First-principles data

crystal  symmetry  functional  result  experimental value
Al1 S1 Se1 Tl1  P4/mmm  PET-OMat-S (machine-learned potential)  single-crystal elastic constant C44 15.89 GPa; polycrystalline Poisson's ratio ν (Hill average) 0.360; speed of sound (longitudinal, polycrystalline) 3.399 km s⁻¹; S-wave velocity of the polycrystalline material 1.590 km s⁻¹; Debye temperature from elastic wave velocities 186.3 K  -
N1 Ti1  -  DFT (PBEsol)  single-crystal elastic constant C44 171.6 GPa  C44 163 GPa (cubic)
ordered Cd<sub>0.2</sub>Zn<sub>0.8</sub>S  I-4m2  MACE-MPA-0 (machine-learned potential)  single-crystal elastic constant C44 38.62 GPa; polycrystalline Poisson's ratio ν (Hill average) 0.320; speed of sound (longitudinal, polycrystalline) 4.964 km s⁻¹; S-wave velocity of the polycrystalline material 2.554 km s⁻¹; Debye temperature from elastic wave velocities 307.2 K  -
antiperovskite Co<sub>4</sub>N  -  DFT (PBEsol)  single-crystal elastic constant C44 88.49 GPa; largest local spin magnetic moment μ<sub>spin</sub> 1.899 μ_B; polycrystalline Poisson's ratio ν (Hill average) 0.308; speed of sound (longitudinal, polycrystalline) 6.917 km s⁻¹; S-wave velocity of the polycrystalline material 3.644 km s⁻¹; Debye temperature from elastic wave velocities 565.4 K  Co4N (Pm-3m): ordered moment 1.75 μB (film, for Co, 17 K, polarised neutron reflectivity at 0.5 T)
B2 Lu1 S6 Sc1  R-3  PET-OMat-S+D3(BJ) (machine-learned potential)  single-crystal elastic constant C44 33.99 GPa; polycrystalline Poisson's ratio ν (Hill average) 0.324; speed of sound (longitudinal, polycrystalline) 5.589 km s⁻¹; S-wave velocity of the polycrystalline material 2.855 km s⁻¹; Debye temperature from elastic wave velocities 353.4 K  -
Ru4GeSi3  R3  PET-MAD-S 1.6+D3(BJ) (machine-learned potential)  single-crystal elastic constant C44 68.00 GPa  -
gamma-TiAl  -  EAM (force field)  single-crystal elastic constant C44 27.45 GPa; polycrystalline Poisson's ratio ν (Hill average) 0.355; speed of sound (longitudinal, polycrystalline) 5.289 km s⁻¹; S-wave velocity of the polycrystalline material 2.511 km s⁻¹; Debye temperature from elastic wave velocities 324.6 K  TiAl (γ, P4/mmm): Poisson's ratio 0.238
Li2NbPO6  R3  MACE-MPA-0 (machine-learned potential)  single-crystal elastic constant C44 18.26 GPa; polycrystalline Poisson's ratio ν (Hill average) 0.296; speed of sound (longitudinal, polycrystalline) 5.996 km s⁻¹; S-wave velocity of the polycrystalline material 3.227 km s⁻¹; Debye temperature from elastic wave velocities 496.0 K  -
CuPt-type In<sub>0.5</sub>Ga<sub>0.5</sub>As  -  MACE-MPA-0 (machine-learned potential)  single-crystal elastic constant C44 20.41 GPa; polycrystalline Poisson's ratio ν (Hill average) 0.312; Vickers hardness (empirical model) 3.459 GPa; speed of sound (longitudinal, polycrystalline) 4.023 km s⁻¹; S-wave velocity of the polycrystalline material 2.104 km s⁻¹; Debye temperature from elastic wave velocities 234.1 K  -
La2 O5 S1 Ti2  P4/mmm  MACE-MPA-0 (machine-learned potential)  single-crystal elastic constant C44 10.04 GPa  -
Mo1 Ni2 Rh1  P3m1  SevenNet-0 (machine-learned potential)  single-crystal elastic constant C44 46.03 GPa; polycrystalline Poisson's ratio ν (Hill average) 0.409; speed of sound (longitudinal, polycrystalline) 5.787 km s⁻¹; S-wave velocity of the polycrystalline material 2.269 km s⁻¹; Debye temperature from elastic wave velocities 324.1 K  -
Al4 Co1 Ni2 Ru1  R-3m  SevenNet-0 (machine-learned potential)  single-crystal elastic constant C44 37.89 GPa; polycrystalline Poisson's ratio ν (Hill average) 0.378; speed of sound (longitudinal, polycrystalline) 6.034 km s⁻¹; S-wave velocity of the polycrystalline material 2.669 km s⁻¹; Debye temperature from elastic wave velocities 387.4 K  -